Simulation summary

- C20H15Br2NO (P-1): HSE06 calculated smallest valence-to-conduction band separation at the same k-point 3.23 eV, calculated band gap in the presence of spin-orbit coupling 3.16 eV
- K2BiPuO6 (#225): HSE06 calculated smallest valence-to-conduction band separation at the same k-point 2.13 eV
- Ba3InSe4Br (#140): HSE06 calculated smallest valence-to-conduction band separation at the same k-point 3.29 eV, calculated band gap in the presence of spin-orbit coupling 3.06 eV
- IrSeCl (#156): HSE06 calculated smallest valence-to-conduction band separation at the same k-point 2.64 eV, calculated band gap in the presence of spin-orbit coupling 2.13 eV, calculated lowest direct bandgap including spin-orbit interaction 2.17 eV
- C12H24Si3 (#43): HSE06 calculated smallest valence-to-conduction band separation at the same k-point 5.95 eV, calculated band gap in the presence of spin-orbit coupling 5.87 eV
- Ag3PO4 (silver orthophosphate) (#15): HSE06 calculated smallest valence-to-conduction band separation at the same k-point 2.40 eV, calculated band gap in the presence of spin-orbit coupling 1.77 eV
- Ta3SI7 (#156): r2SCAN+rVV10 calculated smallest valence-to-conduction band separation at the same k-point 0.73 eV, calculated band gap in the presence of spin-orbit coupling 0.70 eV
- Cr2O3 (Pbcn): HSE06 calculated smallest valence-to-conduction band separation at the same k-point 4.53 eV [expt.: Cr2O3 (corundum, R-3c): smallest direct gap = 3.2 eV (film, 300 K, UV-Vis-IR absorption)]